Simulation summary

* hcp Mg (P63/mmc), -2% biaxial strain in the (0001) plane: PBE (remark: without LO-TO splitting) highest optical phonon frequency at Γ 258 cm⁻¹ [experiment: unstrained Mg (hcp, P63/mmc): highest zone-centre phonon = 7.23 THz (290 K, Γ3+ mode, from force-constant fit to measured phonon data)]
* InTe (P-6m2): SevenNet-l3i5+D3(BJ) (machine-learned potential) (remark: without LO-TO splitting) highest optical phonon frequency at Γ 191 cm⁻¹
* MoSTe (R3m, No. 160), ε_biax = +3.6% in the (0001) plane, all other strains zero: PBE+D3(BJ) (remark: without LO-TO splitting) highest optical phonon frequency at Γ 395 cm⁻¹
* CdCuS2 (R3m, No. 160): PET-OMat-S (machine-learned potential) (remark: without LO-TO splitting) highest optical phonon frequency at Γ 297 cm⁻¹
* B2 CoFe (Pm-3m, No. 221), ε_biax = -3.6% in the (001) plane, all other strains zero: MEAM (force field) (remark: without LO-TO splitting) highest optical phonon frequency at Γ 333 cm⁻¹
* AlAsO4 (P3221): SevenNet-l3i5 (machine-learned potential) (remark: without LO-TO splitting) highest optical phonon frequency at Γ 959 cm⁻¹
* Pb2AlTaO6 (Fm-3m, No. 225): r2SCAN+rVV10 (remark: without LO-TO splitting) highest optical phonon frequency at Γ 843 cm⁻¹
* PtS2 (P-3m1, No. 164), uniaxially strained by -1.5% along [11-20]: LDA (remark: without LO-TO splitting) highest optical phonon frequency at Γ 335 cm⁻¹ [experiment: PtS2 (P-3m1): highest zone-centre phonon = 343 cm⁻¹ (film, Raman)]
* ordered CuGa0.5Al0.5O2 (P-3m1, No. 164): SevenNet-l3i5+D3(BJ) (machine-learned potential) (remark: without LO-TO splitting) highest optical phonon frequency at Γ 783 cm⁻¹
* cooperite (PtS): PW91 (remark: without LO-TO splitting) highest optical phonon frequency at Γ 455 cm⁻¹
* MgGeN2 (P3m1, No. 156), +2% (0001) biaxial strain: RPBE (remark: without LO-TO splitting) highest optical phonon frequency at Γ 747 cm⁻¹
* ordered Hg0.5Mg0.5S (P63mc, No. 186): PET-OMAD-S (machine-learned potential) (remark: without LO-TO splitting) highest optical phonon frequency at Γ 371 cm⁻¹